Simulation summary

yttrium indium nitride (YIn3N4) in P-3m1 by r²SCAN -> average volume per atom 15.5 Å3/atom
gallium molybdenum nitride (GaMo3N5) in P21/m by r²SCAN -> total magnetic moment per atom 0.00 μ_B/atom
calcium titanium selenide (Ca2TiSe4) in Immm by r²SCAN -> average volume per atom 23.8 Å3/atom
ZnGa2S4 (zinc thiogallate) in Imma by r²SCAN -> average volume per atom 18.1 Å3/atom
TlLaO3 in P63/mmc by HSE06 -> calculated E_g 2.42 eV
hafnium beryllium silicide (HfBeSi) in P63/mmc by r²SCAN -> ρ 8.52 g cm⁻³, energy above the convex hull of competing phases -89 meV per atom, cohesive energy 5.63 eV/atom, density of states at the Fermi level 0.12 per eV per atom
elpasolite Rb2NaAlF6 by r²SCAN -> shear modulus G 30 GPa, Young's modulus of elasticity 75 GPa
nickel gold telluride (NiAuTe) in P4/nmm by r2SCAN+rVV10 -> total magnetic moment per atom 0.18 μ_B/atom
K2LiSb3O9 in C2/c by r²SCAN -> formation energy from the elements -1.74 eV/atom
mercury zinc indium selenide (HgZn2In4Se9) in P3m1 by r2SCAN+rVV10 -> average volume per atom 26.1 Å3/atom
cobalt molybdenum nitride (Co3MoN4) in I-42m by r²SCAN -> calculated E_g 0.10 eV
cobalt iron indium oxide (CoFe4In3O12) in P63/mmc by r2SCAN+U -> formation energy from the elements -1.67 eV/atom
intermetallic Th5Pt4Cd in P4/mbm by HSE06 -> calculated E_g 0.00 eV
AuGeSe3 in P-1 by r2SCAN+rVV10 -> average volume per atom 28.3 Å3/atom
aluminum hafnium vanadium oxide (AlHfVO6) in P212121 by r²SCAN -> ρ 6.62 g cm⁻³, energy above the convex hull of competing phases 68 meV per atom, cohesive energy 6.62 eV/atom
cobalt palladium silicide (CoPd7Si4) in P-6 by r²SCAN -> ρ 9.09 g cm⁻³, energy above the convex hull of competing phases 55 meV per atom, cohesive energy 4.92 eV/atom, density of states at the Fermi level 0.25 per eV per atom
MgTa2O4 in Pnnm, no spin by r²SCAN -> ρ 9.63 g cm⁻³, cohesive energy 6.86 eV/atom
copper tin sulfide (Cu3SnS4) in Pmm2 by r2SCAN+rVV10 -> formation energy from the elements -0.39 eV/atom
gallium aluminum oxide (GaAlO3) in R3c by derived from r2SCAN and from AFQMC on cohesion (with the RPA's size correction) -> cohesive energy density (CED) by auxiliary-field QMC 0.63 eV/Å³
SrCu2O3 in I41/amd by r2SCAN+U -> total magnetic moment per atom 0.00 μ_B/atom
CdTe (cadmium telluride) in Im-3 by r²SCAN -> clamped-ion permittivity ε_∞ computed with the r2SCAN functional 3.20 [lab value: CdTe (zincblende, F-43m): electronic permittivity = 7.1 (300 K)]
barium iron ruthenium germanide (BaFeRuGe2) in I-4m2 by r²SCAN -> max. atomic moment 2.66 μB, volume magnetization μ_0M 0.27 T, magnitude of the spin polarisation P at the Fermi energy 25 %, magnetic energy difference ΔE = E_other − E_FM (lowest-energy other order) 9 meV per magnetic atom
CuAu-I-type MnPd by r²SCAN -> average volume per atom 14.7 Å3/atom [lab value: volume = 14.84 Å³/atom (diffraction)]
SrCaMoTe4 in Pnma by r²SCAN -> ρ 4.45 g cm⁻³, energy above the convex hull of competing phases 284 meV per atom, cohesive energy 3.63 eV/atom